Simulation summary

When ilmenite-type ZnGeO3 [R-3] (+2.4% biaxial strain in the (0001) plane, other dimensions held) is calculated with DSH, the computed bandgap is 5.08 eV.

When RbZnP [P63/mmc] is calculated with DD-RSH-CAM, the computed bandgap is 1.64 eV.

We ran DFT-PBEsol on Ba2SrTeS2 [Cm] and found that its computed bandgap is 1.55 eV.

We ran HSE06+D3 on monoclinic YClBr<sub>2</sub> [C2/m, monoclinic] and found that its computed bandgap is 5.28 eV.

We ran DFT-r2SCAN on cubic In<sub>4</sub>Sb<sub>3</sub>Bi [P-43m, cubic] (+4.5% biaxial strain parallel to (001), zero out-of-plane strain) and found that its computed bandgap is 0.00 eV.

We ran TPSS on HfS2 [Pca21] and found that its computed bandgap is 1.24 eV. Experimentally, HfS2 (1T, CdI2-type, P-3m1) has a band gap of 1.99 eV (300 K, optical absorption).

We ran CAM-B3LYP on zabuyelite (Li2CO3) [C2/c] and found that its computed bandgap is 10.58 eV. In the lab, Li2CO3 (C2/c) shows an optical gap of 7.5 eV (roughly, between 7.1 and 7.6 eV by the onset's assumed shape, at 295 K, by reflection electron energy loss spectroscopy).

We ran DFT-HSE06 on trigonal NaInSnF<sub>6</sub> [P312, trigonal] and found that its computed bandgap is 4.44 eV.